Simulation summary

## Mg5In2 in C2/m, no. 12, +3% (100) biaxial strain
PBEsol results
lattice constant a: 15.55 Å
lattice constant b: 6.336 Å
lattice constant c: 7.566 Å
density: 3.561 g/cm³
mean distance to the nearest neighbour: 2.978 Å
shortest distance from Mg to its first shell of neighbours: 2.962 Å

## CsRbGe2Cl6 in P4/mmm, no. 123
PBE results
mean electron effective mass: 0.14 electron masses

## WMoN2 in Imm2, no. 44, -1.2% axial strain in the [010] direction
MACE-MPA-0 (machine-learned potential) results
energy relative to the unstrained cell: 3.759 meV/atom
uniaxial stress, positive in tension: -10.12 GPa

## Cr2In in I4/mmm, no. 139
PBEsol results
remark: without LO-TO splitting
highest zone-center phonon frequency: 346 cm⁻¹

## SrPbHf2Se6 in Amm2, no. 38
r2SCAN results
hole mass (harmonic mean over directions): 0.286 m_e

## anti-Ruddlesden-Popper Ca4Sb2O
PBE results
mean electron effective mass: 0.21 electron masses

## gallium(III) nitride
SCAN results
volume: 11.4 Å³ per atom
observed: volume = 11.52 Å³/atom (diffraction)

## Ga2B2N3P in P3m1, no. 156
r²SCAN+D3(BJ) results
volume: 11.7 Å³ per atom

## TiSiC2 in P3m1
r²SCAN0 results
theoretical band gap: 2.76 eV

## wurtzite BAs in P63mc
PBE results
volume: 13.9 Å³ per atom
observed: BAs (F-43m): volume = 13.63 Å³/atom (diffraction)

## WMoIrAg in Pmm2, no. 25
rSCAN results
density of states within about 0.2 eV of the Fermi level: 0.635 states/eV per atom
mean Fermi velocity: 4.212 10⁵ m/s

## SnSi7C8 in Pm, no. 6, -0.75% (001) biaxial strain
PET-OMAD-S (machine-learned potential) results
volume: 10.8 Å³ per atom

## LiAlO2 in P41212, -1.6% biaxial strain in the (001) plane
PBEsol results
static dielectric constant: 6.1

## BaPtPb in P-6m2
PET-MAD-S 1.6 (machine-learned potential) results
elastic constant C44: 22.04 GPa
Poisson's ratio (Hill average): 0.387

## V2WMoTe8 in Pmm2
TPSS results
remark: doubtful: it includes the strain energy of another functional's geometry
formation energy: -0.21 eV per atom

## HfAl in P4/mmm, no. 123
PBEsol results
bulk modulus: 118 GPa